DFT results

simple cubic Se (Pm-3m); r²SCAN; mean atomic volume 22.3 A^3/atom; vs observed: Se (P21/c): volume = 28.47 Å³/atom (173 K, diffraction)
BrClH2Sr2 (P4mm); SevenNet-l3i5 (machine-learned potential); mean atomic volume 21.3 A^3/atom
N4NbTiZr2 (Pmmm); rev-vdW-DF2 (remark: doubtful: it includes the strain energy of another functional's geometry); E_form -1.72 eV atom⁻¹
YScAl2N4 (Pmm2), -1% biaxial strain in the (001) plane; GGA-PBE; a-axis lattice constant 3.048 Å; b-axis lattice constant 4.546 Å; c 6.217 Å; mass density 4.700 g/cm3; mean nearest-neighbour (NN) spacing 2.102 Å; shortest center-to-vertex distance in the N coordination polyhedron 2.021 Å
8H-SiC (P63mc), +1% uniaxial strain along [1-100], other dimensions held; HSE06@PBE; theoretical band gap 2.64 eV; vs observed: unstrained SiC (8H, P63mc): band gap = 2.86 eV (indirect, exciton gap)
nickel tantalate (NiTa2O6) (P-1); vdW-DF-C09 (remark: doubtful: it includes the strain energy of another functional's geometry); E_form -2.47 eV atom⁻¹
CoFe3Ni5Pt3 (Pmm2), under biaxial strain of +3% in the (001) plane; GGA-PBEsol; magnetic moment per atom 1.23 μB/atom
cubic perovskite caesium lead bromide; r2SCAN+D3(BJ); electron effective mass m* 0.22 m_0
Co4Rh (R-3m); PET-OMat-S (machine-learned potential); incompressibility 176 GPa
Co9Ge3Pr2 (C2/c); GGA-PBE; a-axis lattice constant 12.83 Å; b-axis lattice constant 7.277 Å; c 9.633 Å; β (conventional cell) 116.2 degrees
MgCr4S8 (R3m); GGA-PBE; a-axis lattice constant 6.893 Å; c 17.35 Å; mass density 3.410 g/cm3; mean nearest-neighbour (NN) spacing 2.385 Å; shortest center-to-vertex distance in the Mg coordination polyhedron 2.518 Å; longest Mg–X distance (X = first-shell neighbor) 2.541 Å
ordered Hf0.25Zr0.5Ti0.25S2 (P-4m2); GGA-PBE; a-axis lattice constant 4.360 Å; c 12.69 Å; mass density 4.579 g/cm3; mean nearest-neighbour (NN) spacing 2.517 Å
O4TiW (Pmn21), under 4 GPa; vdW-DF-cx; average DOS within approximately ±0.4 eV of the Fermi level 0.410 states/eV per atom
ordered PbZr0.5Ti0.5O3 (Pmm2), initial symmetry Pmm2; PBEsol+U; electron effective mass m* 0.31 m_0
Cl6KPSn2 (P4/mmm); GGA-PBE; average DOS within approximately ±0.2 eV of the Fermi level 1.505 states/eV per atom
AgO6Ti2Y (I-42m); MS2 (remark: doubtful); electron effective mass m* 1.14 m_0